At the r²SCAN+U level, CrGaBiO5 (C2/c, No. 15) (remark: has imaginary modes; without LO-TO splitting) shows a highest Γ-point phonon frequency of 759 cm^-1.
At the PBEsol+U level, Ni2SiO4 spinel (remark: without LO-TO splitting) shows a highest Γ-point phonon frequency of 816 cm^-1. In the lab, Ni2SiO4 (Fd-3m) shows a highest zone-centre phonon of 848 cm⁻¹ (Raman).
At the r²SCAN+U level, CaMnSe2O8 (I-4m2, No. 119) (remark: without LO-TO splitting) shows a highest Γ-point phonon frequency of 912 cm^-1.
At the r²SCAN+U level, IrFeZnO6 (P-31c, No. 163) (remark: without LO-TO splitting) shows a highest Γ-point phonon frequency of 701 cm^-1.
At the r²SCAN+rVV10 level, Gd2BaTe4 (Pnma, No. 62) (remark: without LO-TO splitting) shows a highest Γ-point phonon frequency of 163 cm^-1.
According to r²SCAN+rVV10, La2TeS2 (Immm, No. 71) (remark: without LO-TO splitting) has a highest Γ-point phonon frequency of 269 cm^-1.
According to DFT-r2SCAN, Zr3SnO8 (P-43m) (remark: without LO-TO splitting) has a highest Γ-point phonon frequency of 726 cm^-1.
At the r²SCAN+rVV10 level, Y4Te3Se2S2 (C2/m, No. 12) (remark: has imaginary modes; without LO-TO splitting) shows a highest Γ-point phonon frequency of 310 cm^-1.